First-principles data

According to revPBE, MgZnO2 (space group R-3m) has a computed smallest valence-to-conduction band gap at the same k-point of 2.655 eV. As measured, MgZnO2 (alloy, P63mc) has a band gap of 4.5 eV (film). At the GGA-PBE level, Sn2Re2S7Se (space group Pm) (remark: doubtful: it includes the strain energy of another functional's geometry) shows a formation energy per atom of -0.1 eV per atom.